Simulation summary

PtCo₂Si₆ (space group P3̄m1, #164) was studied in DFT-PBEsol, where its E_form equals -0.56 eV per atom.
Within EAM (force field), PdFe₂ (space group P6₃/mmc, #194) is found to have a softest optical mode frequency at q = 0 (negative if unstable) of -118.4 cm^-1.
Mg₂CdHg₂Te₅ (space group I4̄m2, #119) (+1.5% biaxial strain in the (110) plane) was studied in DFT (LDA), where its unit cell dimension a equals 4.549 Å, its lattice parameter c equals 32.26 Å, its volumetric mass density equals 5.975 g/cm³, its average nearest-neighbor distance ⟨dNN⟩ equals 2.783 Å, its shortest center-to-vertex distance in the Hg coordination polyhedron equals 2.801 Å and its longest Hg–neighbour distance in the first coordination sphere equals 2.804 Å.
Within PBE+D3(BJ), LiCuBr₂ (space group P4̄m2, #115) (+1.5% biaxial strain in the (001) plane) is found to have a unit cell dimension a of 4.189 Å, a lattice parameter c of 4.999 Å, a volumetric mass density of 4.359 g/cm³, an average nearest-neighbor distance ⟨dNN⟩ of 2.490 Å, a shortest center-to-vertex distance in the Li coordination polyhedron of 2.490 Å and a longest Li–neighbour distance in the first coordination sphere of 2.490 Å.
iron monoantimonide (FeSb) (space group P6₃/mmc, #194) was studied in DFT-PBEsol (remark: not the ground state), where its mean atomic volume equals 16.7 Å³/atom.
Mo6Cu7 (space group R-3m) (+2% biaxial strain in the (0001) plane) was studied in EAM (force field), where its strain energy per atom equals 11.69 meV per atom and its average in-plane stress (tensile positive) equals 6.606 GPa.
Within MEAM (force field), B2 NiMn (-4.5% uniaxial strain along [111]) is found to have a strain energy per atom of 19.02 meV per atom and a uniaxial stress (tension positive) of -11.99 GPa.
Within DFT-PBE, Al₃InN₄ (space group Pm3̄m, #221) is found to have a calculated energy band gap of 2.00 eV.
Within DFT-PBE, θ-CuGa₂ (space group P4/mmm, #123) (+1.5% uniaxial strain along [110]) is found to have a mean atomic volume of 16.1 Å³/atom. Measurements on unstrained CuGa2 (P4/mmm) find a volume of 15.59 Å³/atom (diffraction).
AuCrS2 (space group R-3m) was studied in PET-OMat-S (machine-learned potential), where its E_form equals -0.53 eV per atom.
WHfV2O8 (space group Cmmm) (no spin) was studied in DFT (LDA), where its calculated energy band gap equals 0.00 eV.
TaNbRu₂ (space group I4/mmm, #139) (at 10 GPa) was studied in PW91, where its DOS within ~0.2 eV of EF equals 1.070 states/eV per atom and its ⟨vF⟩ equals 4.219 10⁵ m/s.
Within DFT-PBE, Ni9Zn3B2C3 (space group P-62m) is found to have a unit cell dimension a of 8.246 Å and a lattice parameter c of 2.774 Å.
Fe₃Ge (space group Pm3̄m, #221) was studied in DFT (LDA), where its mean atomic volume equals 11.2 Å³/atom. As measured, Fe3Ge (P63/mmc) has a volume of 12.21 Å³/atom (diffraction).
A sheet of ZnHgBr4 (+3.6% biaxial strain in its plane) was studied in DFT-PBEsol, where its softest optical mode frequency at q = 0 (negative if unstable) equals 35.73 cm^-1.
double perovskite LiSr₂ReO₆ (space group Fm3̄m, #225) (+2% uniaxial strain along [111]) was studied in PBE0, where its calculated energy band gap equals 3.81 eV.
Within DFT-PBEsol, TiMo₃N₄ (space group P6̄m2, #187) (+0.8% uniaxial strain along [11-20]) is found to have a mean atomic volume of 9.8 Å³/atom.
Within r2SCAN+D3(BJ), Cd₅S₂SeTe₂ (space group R3m, #160) is found to have an orientationally averaged effective hole mass (harmonic average) of 0.232 m_e.
Within WC, fcc cadmium is found to have a calculated energy band gap of 0.00 eV. In the lab, Cd (P63/mmc) shows a band gap of 0 eV (a metal, no gap).
HfZrO4 (space group P21/m) was studied in DFT-PBEsol, where its shortest center-to-vertex distance in the Zr coordination polyhedron equals 2.070 Å and its longest Zr–neighbour distance in the first coordination sphere equals 2.078 Å.
AuAg (space group P-6m2) was studied in SCAN, where its DOS within ~0.2 eV of EF equals 0.281 states/eV per atom and its ⟨vF⟩ equals 13.30 10⁵ m/s.
Sn₂O (space group P3̄m1, #164) was studied in RPBE, where its DOS within ~0.2 eV of EF equals 0.473 states/eV per atom and its ⟨vF⟩ equals 8.708 10⁵ m/s.
Within DFT-PBEsol, TaVN₂ (space group Imm2, #44) (-4.5% uniaxial strain along [010]) is found to have a calculated energy band gap of 0.00 eV.
Within DFT-PBEsol, Sb₃Te₄ (space group P6₃/m, #176) is found to have an E_form of 0.04 eV per atom.